Calculated properties

PBEsol predicts that cubic CoMnOsSi [F-43m, no. 216] has a θ$_{D}$ from elastic constants of 444.0 K.
SCAN gives tetragonal Ca$_{2}$NbO$_{6}$Ru [I4/m, no. 87] (in the Sr$_{2}$RuNbO$_{6}$ lattice) a magnetic moment of 0.10 μ_B/atom.
HSE06 predicts that Ga4P2AsSb [R3m] has a calculated electronic band gap of 0.20 eV.
In experiments on MoGe2 (Pnma), the volume is 15.65 Å³/atom (diffraction). PBEsol gives alpha-molybdenum digermanide a cell volume per atom of 15.5 Å3/atom.
LDA predicts that orthorhombic Fe$_{2}$NiPt [Pmm2, no. 25] (-0.5% (010) biaxial strain) has a cell volume per atom of 11.7 Å3/atom.
r2SCAN gives tetragonal Fe$_{13}$Mn$_{3}$ [P4/mmm, no. 123] a magnetic moment of 2.57 μ_B/atom.
PBE gives α-gallium arsenate (-3% (11-20) biaxial strain) a relative change in the (11-20) interplanar spacing of 2.621 %.
PET-OMat-S+D3(BJ) (machine-learned potential) predicts that NaInSe2 [R-3m] (+1.2% uniaxial strain along [1-100]) has a wavenumber of the lowest-lying optical phonon at the Brillouin zone centre (negative if imaginary) of 93.16 cm-1.
PBEsol gives cubic ordered Mg$_{0.25}$Zn$_{0.75}$S [Pm-3m, no. 221] (at 10 GPa) a cell parameter a of 4.915 Å, a D$_{calc}$ of 4.876 g/cm3, an average nearest-neighbor distance of 2.458 Å, a shortest S–neighbor distance in the first coordination shell of 2.458 Å, a longest S bond length in the first coordination shell of 2.458 Å and a relative volume change of -8.437 %.
mBJ predicts that VSe [Cmcm] has a largest on-site spin moment of 2.279 Bohr magnetons.
PBE+D3(BJ) gives 1T-SnSe2 [P-3m1] (+1.2% biaxial strain in the (0001) plane) a strain energy per atom of 2.333 meV atom⁻¹ and a half-trace of the in-plane stress tensor (compression negative) of 1.258 GPa.
PBE predicts that hexagonal CoGa$_{3}$Zr$_{5}$ [P6$_{3}$/mcm, no. 193] has a cell volume per atom of 19.1 Å3/atom.
PBE gives tetragonal O$_{6}$RuSr$_{2}$Ti [I4/m, no. 87] a spin polarization near the Fermi level of -79.70 % and a largest on-site spin moment of 1.369 Bohr magnetons.
In the lab, Ti (P63/mmc) shows a volume of 17.66 Å³/atom (diffraction). MEAM (force field) predicts that Ti [R-3m] has a cell volume per atom of 17.6 Å3/atom.
PBEsol+SOC gives tetragonal ordered CdS$_{0.5}$Se$_{0.5}$ [P4/mmm, no. 123] (-1.6% axial strain in the [001] direction) a wavenumber of the lowest-lying optical phonon at the Brillouin zone centre (negative if imaginary) of 31.72 cm-1.
PBEsol gives monoclinic HfO$_{8}$TiZr$_{2}$ [C2/m, no. 12] a formation enthalpy of -3.42 eV per atom.
PBEsol gives tetragonal Ba$_{2}$O$_{6}$ScTa [P4/mmm, no. 123] a cell volume per atom of 13.8 Å3/atom.
PBE+U predicts that trigonal K$_{3}$LuO$_{8}$V$_{2}$ [P-3m1, no. 164] has a largest on-site spin moment of 0.000 Bohr magnetons.
PBEsol gives tetragonal AlLu$_{2}$O$_{6}$Y [I4/m, no. 87] (in the Lu$_{2}$ScAlO$_{6}$ lattice) (remark: doubtful) a hole effective mass (harmonic mean over directions) of 1.689 mₑ.
PBEsol predicts that glaserite-type Cr$_{2}$K$_{3}$NaO$_{8}$ (+1% axial strain in the [0001] direction) has a strain energy per atom of 0.222 meV atom⁻¹ and a longitudinal stress in uniaxial tension (+) or compression (−) of 0.631 GPa.
PET-OMat-S (machine-learned potential) gives Pb5C3Ge2 [Imm2] a formation enthalpy of 1.05 eV per atom.
PBEsol gives monoclinic LaO$_{8}$ScTa$_{2}$ [Cm, no. 8] (-0.75% (001) biaxial strain) a cell parameter a of 14.84 Å, a unit-cell edge length b of 3.860 Å, a unit cell dimension c of 5.520 Å, a D$_{calc}$ of 7.094 g/cm3, an average nearest-neighbor distance of 1.972 Å and a shortest Ta–neighbor distance in the first coordination shell of 1.827 Å.
PBEsol gives monoclinic As$_{5}$CZr$_{6}$ [C2/m, no. 12] an average distance from the As site to its 6 nearest neighbors of 2.730 Å.
r2SCAN predicts that tetragonal HfO$_{7}$Sr$_{3}$Ti [I4mm, no. 107] (-2.4% (001) biaxial strain) has a cell parameter a of 3.922 Å, a unit cell dimension c of 20.88 Å, a D$_{calc}$ of 6.216 g/cm3, an average nearest-neighbor distance of 2.125 Å, a shortest Sr–neighbor distance in the first coordination shell of 2.465 Å and a longest Sr bond length in the first coordination shell of 2.878 Å.